crystal, symmetry, case, method, volume per atom [Å³ per atom], experiment
Ga4BPAs4, Imm2, -, LAK, 21.2, -
Cd4Hg2SeSTe4, C222, -, GAM, 35.5, -
W2Mo2NbCrC6, Cm, -3.6% biaxial strain in the (001) plane, HISS, 9.5, -
Fe2Pd3Ni3, Pm, (001) plane strained biaxially by -0.75%, PET-OMat-S (machine-learned potential), 12.7, -
Cr4AgZnSe8, F-43m, -, PET-OMat-S (machine-learned potential), 21.6, -
VCr2GaB4, Pmmm, -, r²SCAN, 8.7, -
ordered Cd0.75Hg0.25Se, Pm, -, LDA, 27.7, -
TiIrCoAl, F-43m, -, r²SCAN, 13.5, -
K6Fe2O5, Cm, -, SevenNet-l3i5 (machine-learned potential), 21.1, -
Ge3Sn8C, P3m1, (0001) plane strained biaxially by +1.5%, PET-OMat-S (machine-learned potential), 30.6, -
Cu3Li, Pm-3m, -, r2SCAN-L, 11.8, -
MgSnC2N4, R-3m, -, GGA-PBEsol, 13.2, -
Y2OsNiGe4, Amm2, -, GGA-PBEsol, 18.2, -
SnTeS4, P-1, -, PET-OMat-S+D3(BJ) (machine-learned potential), 23.4, -
Ga3B3As4Sb2, P3m1, -3.6% biaxial strain in the (0001) plane, PET-MAD-S 1.6 (machine-learned potential), 18.6, -
SnTe2, Fd-3m, -, LDA, 29.4, -
Cu3AsS4, P-43m, (111) plane strained biaxially by +2%, PET-MAD-S 1.6 (machine-learned potential), 18.7, unstrained Cu3AsS4 (Pmn21): volume 18.27 Å³/atom (diffraction)
ordered NaSi0.75Ge0.25, Pmm2, (010) plane strained biaxially by +0.5%, PET-OMAD-S (machine-learned potential), 23.7, -
GeSiC, Ima2, at 6 GPa, SOGGA, 12.5, -
ZrNbCoSi2, I-4m2, -, SevenNet-l3i5 (machine-learned potential), 15.9, -
Ti2MoPt, P4/mmm, -, MS1, 15.5, -
UNi4Zn, F-43m, (001) plane strained biaxially by +2.4%, SevenNet-l3i5 (machine-learned potential), 13.6, -
Hf4C2GeZn, P-6m2, -, PBEsol+SOC, 15.7, -
Pb4Sn3S6Se, Cm, +2% strain applied along the [010] axis, HSE, 26.6, -